DFT results

[GGA-PBEsol] RuNb2Ta2 (space group No. 139), (1 1 0) surface, 4.5 Å thick layer: workfunction = 4.51 eV
[GGA-PBEsol] ordered CdSe0.5Te0.5 (space group No. 8): calculated largest energy gap near the Fermi level = 0.412 eV, calculated occupied-unoccupied gap = 0.412 eV
[r²SCAN] HP-Bi2O3 (space group P31c), Ge substituting for Bi (3-fold site), 1 in 16: lattice parameter along the a axis = 7.796 Å, lattice parameter c = 6.128 Å, mean distance between the dopant and its 3 nearest neighbours = 1.801 Å, ΔV_atom/V_atom = 0.523 %
[r²SCAN] kesterite copper zinc germanium sulfide (space group No. 82), scandium dopant on a copper site (Sc(Cu)) (site 1 of 2), substituted fraction x = 1/8 (remark: doubtful: the moment doesn't fit the electron count, so bands are partly filled on this k-mesh): calculated largest energy gap near the Fermi level = 0.641 eV, calculated occupied-unoccupied gap = 0.000 eV; vs measured: undoped Cu2ZnGeS4 (I-4): band gap = 2.25 eV (single crystal, spectroscopic ellipsometry at room temperature)